Calculated properties

compound	space group	case	experiment	functional	result
NbS	#194	wurtzite starting geometry	NbS (P-6m2): volume = 15.55 Å³/atom (diffraction)	MS-PBEl	atomic volume 18.8 Å^3/atom
Cd2Al2S2Se3	P-3m1	on the lattice of Mg2Al2S2Se3	-	HSE06+D3(BJ)	calculated minimum vertical band gap 1.875 eV; hole eff. mass (directional harmonic avg.) 0.447 m₀
RbMgCrCl6	P312	spins alternating (10-10) planes	-	r²SCAN	calculated VBM–CBM gap 2.76 eV
CoIn	#221	-	-	PBEsol	Debye temperature from elastic constants 323.5 K
Cu2InAlO4	P2/m	-	-	MACE-MPA-0 (machine-learned potential)	G$_H$ 52.22 GPa; isotropic Young's modulus in the Voigt–Reuss–Hill (VRH) scheme 139.2 GPa; Poisson's ratio (Voigt–Reuss–Hill average) 0.333; longitudinal wave velocity of the polycrystalline aggregate 6.085 km/s; aggregate shear-wave velocity V$_S$ 3.045 km/s; Debye temperature from elastic constants 440.9 K
Co$_6$PtNi$_5$	#71	-	-	PBEsol	magnetic moment 1.15 μB per atom
PbZn7S7Se	P3m1	-	-	r²SCAN	hole eff. mass (directional harmonic avg.) 0.574 m₀; median photon energy hν for optical transitions 6.089 eV
CuHfO3	R-3	-	-	PBEsol	atomic volume 11.2 Å^3/atom
CuNbO$_3$	#12	+1.5% uniaxial deformation along [100]	unstrained CuNbO3 (C2/m): volume = 13.54 Å³/atom (diffraction)	SevenNet-0 (machine-learned potential)	atomic volume 14.7 Å^3/atom
Li$_2$SiSe$_3$	#9	-	-	PET-OMat-S+D3(BJ) (machine-learned potential)	lowest Γ-point phonon frequency excluding acoustic modes (imaginary reported as negative) 53.90 cm-1
Ba$_5$CuZn$_4$	#123	-	-	PET-MAD-S 1.6 (machine-learned potential)	lowest Γ-point phonon frequency excluding acoustic modes (imaginary reported as negative) 25.68 cm-1
Ru$_7$Pt	#123	-	-	OFR2	atomic volume 13.6 Å^3/atom